Computed values

MACE-MPA-0 (machine-learned potential) gives 2H-copper(I) gallium oxide an incompressibility of 131 GPa. Measurements on CuGaO2 (delafossite, R-3m) find a bulk modulus of 202 GPa (powder).
EAM (force field) predicts that Co1 Ni2 Pt3 (C2/m) has an incompressibility of 218 GPa.
GGA-PBEsol predicts that Ge5 Si7 (P3m1) (remark: doubtful: the gap is so narrow that the bands may be inverted) has a hole eff. mass (directional harmonic avg.) of 0.176 m₀.
PET-OMat-S (machine-learned potential) predicts that a sheet of Bi1 Se4 Ta1 (εyy = +1%, other strain components zero, y in-plane and ⊥ shortest lattice vector) has an elastic strain energy of 0.636 meV atom⁻¹ and a 2D uniaxial stress σ (positive in tension) of 0.481 N/m.
GGA-PBE gives Mg2AuCu3 (R-3m) (+1.5% biaxial strain in the (0001) plane) a volume per atom of 16.0 Å3/atom.
GGA-PBE predicts that Ag1 W3 (P2/m) has a density of electronic states g(E) within roughly 0.2 eV on either side of the Fermi level of 0.652 states/eV per atom.
GGA-PBE predicts that SnSi3C4 (P-43m) (+1% uniaxial strain along [111]) has a calculated lowest direct band-gap energy E_dir of 1.751 eV.
PET-OMAD-S (machine-learned potential) gives β-gallia (C2/m) ((100)-plane biaxial strain: -2%) a volume per atom of 10.4 Å3/atom. Experiment gives unstrained Ga2O3 (C2/m) a volume of 10.44 Å³/atom (273 K, diffraction).
GGA-PBE predicts that ordered Mg₀.₁₂₅Cd₀.₃₇₅Zn₀.₅O (Pm) (ε_[001] = +1.5%, uniaxial) has a calculated lowest direct band-gap energy E_dir of 0.361 eV.
WC gives a sheet of hafnium silicon telluride (HfSiTe) (remark: without LO-TO splitting) a maximum zone-center phonon frequency (no LO-TO splitting) of 321 cm⁻¹.
PET-OMat-S (machine-learned potential) gives Ti2GaAl (Pmm2) (+3% uniaxial strain along [100]) a volume per atom of 16.2 Å3/atom.
GGA-PBEsol gives Pt1 Se4 Ta1 (P2/m) (remark: doubtful: it includes the strain energy of another functional's geometry) a formation energy of -0.44 eV per atom.
PET-MAD-S 1.6 (machine-learned potential) gives cubic calcium titanium oxide an incompressibility of 189 GPa. Experimentally, CaTiO3 (Pnma) has a bulk modulus of 175 GPa (ultrasonic interferometry).
GGA-PBEsol gives ScNbO4 (P-4m2) (remark: doubtful: it includes the strain energy of another functional's geometry) a formation energy of -3.05 eV per atom.
GGA-PBEsol gives Fe2PtPd (P4/mmm) a density of electronic states g(E) within roughly 0.2 eV on either side of the Fermi level of 0.618 states/eV per atom, a mean Fermi speed of 4.313 10⁵ m/s, a spin polarization around the Fermi energy of -50.44 % and a largest single-site spin moment (m_max) of 2.914 μB.
r²SCAN gives ordered Ba₀.₅Sr₀.₅TaO₃ (Amm2) (remark: doubtful: it includes the strain energy of another functional's geometry) a formation energy of -2.96 eV per atom.